DFT results

DFT-r2SCAN gives a Cl substitutional on Se in As3SeZr2 (P4mm) (substitution level 1/4) an a-axis lattice constant of 3.818 Å, a c of 8.043 Å, an average nearest-neighbor distance at the 5-coordinate dopant site of 2.902 Å and a relative variation of the volume per atom of -0.026 %. revPBE gives the (1 0 0) surface of CoGeIrSi (P21) (9.3 Å thick layer) a mean density of states in a window of roughly ±0.2 eV centred on EF of 0.827 states/eV per atom. DFT-PBEsol predicts that the (11-20) surface of MoRh (P-6m2) (5.5 Å film) has a surface energy per unit area of 2.9 J/m2. DFT-r2SCAN gives an atomically thin sheet of GeO (germanium(II) oxide) a hole effective mass (harmonic mean over directions) of 2.463 mₑ. MS2 gives an atomically thin sheet of ReSe4V a conduction band minimum below the vacuum level of 4.3 eV. vdW-DF-cx gives the (0 1 0) surface of AgCo2Cu (Cm) (6.5 Å thick layer) a work function Φ of 4.3 eV. DFT (LDA) predicts that the (010) surface of FeB-type HfSi (Pnma) (7.6 Å film) has a work function Φ of 3.9 eV. PBE+D3(BJ) gives an atomically thin sheet of ZrTe5 (zirconium pentatelluride) (Cmcm) (1-layer) an average distance from each atom to its closest neighbor of 2.890 Å, a thickness t measured between outermost atomic centres of 5.261 Å, an a-axis lattice constant of 3.989 Å and a cell parameter along the b axis of 13.55 Å. MACE-MPA-0 (machine-learned potential) predicts that a neutral S vacancy defect (site 1 of 3) in Cd4S3Se (P3m1) (32-atom cell, chemical potentials of the pure elements) has an energy of formation of 2.6 eV. EAM (force field) gives Au2Cu (P-3m1) an average volume per atom of 15 A^3/atom. DFT-r2SCAN predicts that a neutral As antisite on the Ga site (site 2 of 5) in Al3As8Ga5 (P3m1) (48-atom cell, chemical potentials of the pure elements) has an energy of formation of 2.3 eV. DFT-r2SCAN gives a P substitutional on Ge (site 1 of 3) in CGe5Si6 (Cm) (P doping level: 20%) an a-axis lattice constant of 6.437 Å, a cell parameter along the b axis of 11.17 Å, a c of 6.452 Å, an average nearest-neighbor distance at the 4-coordinate dopant site of 2.296 Å and a relative variation of the volume per atom of -3.207 %. DFT-PBE predicts that GeSi11 (P1) has an a-axis lattice constant of 5.497 Å, a cell parameter along the b axis of 6.732 Å and a c of 7.773 Å. EAM (force field) gives the (10-10) surface of L11 CuNi (R-3m) (5.7 Å thick layer) a surface energy per unit area of 2.8 J/m2. PET-OMAD-S+D3(BJ) (machine-learned potential) predicts that an atomically thin sheet of Hf3S5Se (P31m) (1-layer) has a formation energy from the elements of -1.5 eV atom⁻¹. DFT-PBE predicts that the (0 0 1) surface of trirutile magnesium ditantalate (18.4 Å thick layer) has an ionization potential of 7.6 eV. DFT-HSE06 gives a neutral Ge antisite on the Si site in C2GeSi (P-4m2) (32-atom supercell) a computed largest gap near EF of 2.353 eV and a computed ε(lowest unoccupied) − ε(highest occupied) of 2.353 eV. MACE-MPA-0 (machine-learned potential) predicts that B substituting for C in Nb4C2PS (P-6m2) (under +2.4% of biaxial strain in the (0001) plane, 1 in 8) has an energy of substitution of -0.5 eV. r2SCAN+D3(BJ) predicts that CaH2O2 (P-3m1) has an average volume per atom of 10 A^3/atom. When it is measured, the volume is 10.84 Å³/atom (83 K, diffraction). DFT-r2SCAN predicts that an atomically thin sheet of HfSn2Te8Zr (remark: doubtful: it includes the strain energy of another functional's geometry) has a mixing enthalpy ΔH_mix with respect to ZrSnTe4 and HfSnTe4 in the same 2D structure of 0.036 meV/atom. DFT-PBEsol gives CuPt-type AlInP2 a computed largest gap near EF of 1.287 eV and a computed ε(lowest unoccupied) − ε(highest occupied) of 1.287 eV. In experiments on Al0.5In0.5P (alloy, F-43m), the smallest direct gap is 2.61 eV (film, 6e+17 carriers per cm³, p-type cladding layer in laser structure, photoreflectance). DFT-PBE gives Al2CoPt (P4/mmm) a bulk modulus B of 179 GPa. DFT-PBEsol gives Mg2O6SiTi (R3) an arithmetic mean of the Voigt and Reuss shear moduli of 118.8 GPa, an E_VRH of 299.0 GPa, a frequency of the highest optical mode at Γ in the computed cell of 805.5 cm^-1, a ΔE_mix vs. R3c MgSiO3 and R3c MgTiO3 of -4.378 meV/atom, a Poisson's ratio (Hill) of 0.258 and an aggregate compressional wave velocity VP of 9.618 km s⁻¹. DFT-PBEsol predicts that a neutral Ta vacancy defect (site 4 of 4) in C3Ta4 (R3m) (28-atom supercell) has a mean density of states in a window of roughly ±0.4 eV centred on EF of 0.387 states/eV per atom.